Calculated properties

Task: estimate the r2SCAN result for lutetium oxyselenide (No. 164).
Answer: length of lattice vector a 3.742 Å, unit-cell parameter c 6.681 Å, volumetric mass density 9.449 g/cm³, avg. NN distance rNN 2.366 Å and avg. distance from Lu to its 4 NNs 2.231 Å
Experimentally, it has a = 3.741 Å (single crystal, 100 K, single-crystal X-ray diffraction).

Task: estimate the r2SCAN result for scandium sesquisulfide (No. 148) (P = 1 GPa).
Answer: length of lattice vector a 6.395 Å, unit-cell parameter c 18.15 Å, volumetric mass density 2.884 g/cm³, avg. NN distance rNN 2.539 Å, min. S–1NN distance 2.531 Å and longest S–neighbour distance in the first coordination sphere 2.638 Å
In experiments on Sc2S3 (orthorhombic, Fddd) at ambient pressure, the density is 2.91 g/cm³ (298 K).

Q: What does r2SCAN give for MoNi5 (Cmmm)?
A: The length of lattice vector a is 3.566 Å, the unit cell dimension b is 10.54 Å, the unit-cell parameter c is 3.577 Å, the volumetric mass density is 9.621 g/cm³, the avg. NN distance rNN is 2.483 Å and the min. Mo–1NN distance is 2.483 Å.

Task: estimate the r2SCAN result for iron zinc carbide (Fe3ZnC) (No. 221).
Answer: length of lattice vector a 3.815 Å, volumetric mass density 7.323 g/cm³, avg. NN distance rNN 2.066 Å and avg. distance from Fe to its 2 NNs 1.908 Å

Task: estimate the r2SCAN result for InBPSb (No. 160) (ε_[0001] = -0.5%, uniaxial).
Answer: length of lattice vector a 3.933 Å, unit-cell parameter c 19.57 Å, volumetric mass density 5.288 g/cm³, avg. NN distance rNN 2.196 Å, min. Sb–1NN distance 2.389 Å and longest Sb–neighbour distance in the first coordination sphere 2.389 Å

Q: What does r2SCAN give for Al5As4Sb (I-4m2)?
A: The length of lattice vector a is 4.087 Å, the unit-cell parameter c is 28.87 Å, the volumetric mass density is 3.832 g/cm³ and the avg. NN distance rNN is 2.489 Å.

Task: estimate the HSE06 result for magnesium zinc cadmium telluride (MgZnCd5Te7) (No. 8) (P = 1 GPa).
Answer: length of lattice vector a 32.53 Å, unit cell dimension b 4.552 Å, unit-cell parameter c 6.432 Å, volumetric mass density 5.496 g/cm³, avg. NN distance rNN 2.756 Å and min. Cd–1NN distance 2.810 Å

Task: estimate the r2SCAN result for Ba2Lu2O5 (P4/mmm) (-3% biaxial strain in the (001) plane).
Answer: length of lattice vector a 4.178 Å, unit-cell parameter c 8.588 Å, volumetric mass density 7.804 g/cm³, avg. NN distance rNN 2.275 Å, min. Ba–1NN distance 2.758 Å and longest Ba–neighbour distance in the first coordination sphere 3.253 Å

Q: What does HSE06 give for ordered Ga0.25Al0.75P0.25As0.75 (No. 8)?
A: The length of lattice vector a is 13.20 Å, the unit cell dimension b is 3.982 Å, the unit-cell parameter c is 6.894 Å, the volumetric mass density is 3.783 g/cm³, the avg. NN distance rNN is 2.416 Å and the conventional-cell β is 100.1 deg.

Task: estimate the r2SCAN result for V2CSn (No. 166).
Answer: length of lattice vector a 3.110 Å, unit-cell parameter c 19.65 Å, volumetric mass density 7.037 g/cm³ and avg. NN distance rNN 2.259 Å

Q: What does r2SCAN give for Si3Se4 (No. 55) (ε_[010] = +1.6%, uniaxial)?
A: The length of lattice vector a is 8.193 Å, the unit cell dimension b is 10.85 Å, the unit-cell parameter c is 3.604 Å, the volumetric mass density is 4.151 g/cm³, the avg. NN distance rNN is 2.450 Å and the min. Si–1NN distance is 2.428 Å.

Task: estimate the HSE06 result for ordered Sc0.5Al0.5N (No. 141) (-3% biaxial strain parallel to (110)).
Answer: length of lattice vector a 4.335 Å, unit-cell parameter c 8.099 Å, volumetric mass density 4.367 g/cm³, avg. NN distance rNN 1.973 Å, min. Sc–1NN distance 2.128 Å and longest Sc–neighbour distance in the first coordination sphere 2.170 Å

Q: What does r2SCAN give for tin lead silicide (Sn2Pb3Si3) (No. 35) (+0.5% biaxial strain parallel to (001))?
A: The length of lattice vector a is 8.820 Å, the unit cell dimension b is 8.914 Å, the unit-cell parameter c is 6.333 Å, the volumetric mass density is 6.292 g/cm³, the avg. NN distance rNN is 2.601 Å and the min. Si–1NN distance is 2.451 Å.

Task: estimate the r2SCAN result for lithium oxide (LiO8) (No. 5).
Answer: length of lattice vector a 7.718 Å, unit-cell parameter c 4.967 Å, volumetric mass density 2.453 g/cm³ and conventional-cell β 127.6 deg

Q: What does r2SCAN give for ordered Zr0.5Ti0.5NiGe2 (No. 99) (P = 5 GPa)?
A: The length of lattice vector a is 3.705 Å, the unit-cell parameter c is 8.618 Å, the volumetric mass density is 7.678 g/cm³, the avg. NN distance rNN is 2.514 Å, the min. Ti–1NN distance is 2.701 Å and the longest Ti–neighbour distance in the first coordination sphere is 2.806 Å.

Task: estimate the r2SCAN result for V2CGe (P63/mmc).
Answer: length of lattice vector a 3.001 Å, unit-cell parameter c 12.03 Å, volumetric mass density 6.599 g/cm³ and avg. NN distance rNN 2.177 Å
In the lab, it shows a = 3, c = 12.25 Å (MAX phase) and a density of 6.5 g/cm³.